Zr₄C₂NO in Cmmm, no. 65; PBEsol; density of states within about 0.4 eV of the Fermi level: 0.283 states/eV per atom; shear modulus (Hill average): 158.5 GPa; Young's modulus (Hill average): 389.9 GPa; highest zone-centre vibration of the computed cell: 630.8 cm⁻¹; energy of mixing from Zr4C3O and Zr4N3O in the Cmmm structure: -10.40 meV/atom; Poisson's ratio (Hill average): 0.230
BaIn₃Bi, (100) slab, approx. thickness 7 Å, Pb instead of the outermost In; PBEsol+D3(BJ) (remark: doubtful); density of states within about 0.2 eV of the Fermi level: 0.532 states/eV per atom
Ga₂Te₅ in I4/m, no. 87, substitutional Sc impurity at the Ga site (ScGa), 1-in-8 replacement; DD-r2SCANH; theoretical widest gap near the Fermi level: 1.608 eV; theoretical gap between filled and empty levels: 1.608 eV; vs experiment: Ga2Te5 (I4/m): smallest direct gap 1.36 eV (film, optical absorption corrected for scattering)
Co₄Pt₆Ni₂Cu₃Au in P1, no. 1; MACE-MPA-0 (machine-learned potential); volume: 13.6 Å³/atom